| crystal | space group | theory | remark | formation energy [eV atom⁻¹] | experiment |
|---|---|---|---|---|---|
| LiC | Immm, No. 71 | PET-OMat-S (machine-learned potential) | - | -0.1 | formation enthalpy -59.4 kJ/mol for Li2C2, or -0.154 eV per atom (give or take 0.022, at 298 K, from the heat of hydrolysis) |
| HZO (HfZrO4) | Pc, No. 7 | r2SCAN | doubtful: it includes the strain energy of another functional's geometry | -3.8 | - |